Computed values

ordered Mg₀.₅Cd₀.₅S (P-4m2, no. 115), neutral Cd vacancy defect, 32-atom cell, from the pure elements by DFT-r2SCAN => formation energy 4.92 eV
La₅Sn₂Ge(010) (Pbam, no. 55), 19.0 Å film by r2SCAN+rVV10 => density of states within about 0.2 eV of the Fermi level 0.984 states/eV per atom
ordered InAs₀.₄Sb₀.₆ (C2/m, no. 12), neutral Sb-on-In antisite (site 3 of 3), 30-atom cell, from the pure elements by DFT-HSE06 (remark: doubtful: it includes the strain energy of another functional's geometry) => formation energy 0.28 eV
TaWCN (P-6m2, no. 187) by MGGAC => density of states within about 0.2 eV of the Fermi level 0.139 states/eV per atom
VW2Ge3Si3 (I4mm), (110) surface, 6.8 Å film by DFT-HSE06 => density of states within about 0.2 eV of the Fermi level 0.567 states/eV per atom
wolframite-type ScNbO4 (P2/c), Hf substituting for Sc, 1 in 4 by DFT-r2SCAN => calculated widest gap near the Fermi level 3.628 eV, calculated gap between filled and empty levels 0.000 eV [measured: undoped ScNbO4 (monoclinic wolframite-type, P2/c): band gap = 4.8 eV (powder, UV-vis diffuse reflectance)]
Al3N2P (Cmc21) by DFT-r2SCAN => bulk modulus 158 GPa
CuCd₂GaS₄ (Cm, no. 8), Ge at the Ga position, 1 in 4 by SevenNet-l3i5 (machine-learned potential) => substitution energy 1.22 eV
ScBi₃S₆(010) (P2₁/m, no. 11), 7.7 Å film by DFT-PBEsol => mean distance to the nearest neighbour 2.558 Å, distance between the film's outermost nuclei 6.780 Å, shortest distance between two atoms 2.414 Å
Mn₃Fe₃CoPt (Pmm2, no. 25) by rMS-RPBEl (remark: doubtful) => density of states within about 0.4 eV of the Fermi level 0.910 states/eV per atom, spin polarisation near the Fermi level 12.84 %, largest spin moment on one atom 2.890 μB
D03 Fe₃Ge, Pt at the Ge position, 1 in 8 by PET-OMat-S (machine-learned potential) => substitution energy 0.55 eV
La₆In₂N (Fm-3m, no. 225) by DFT-PBEsol => density of states within about 0.2 eV of the Fermi level 0.974 states/eV per atom, shear modulus (Hill average) 27.24 GPa, Young's modulus (Hill average) 67.30 GPa, elastic constant C11 77.83 GPa, elastic constant C12 24.65 GPa, elastic constant C44 27.68 GPa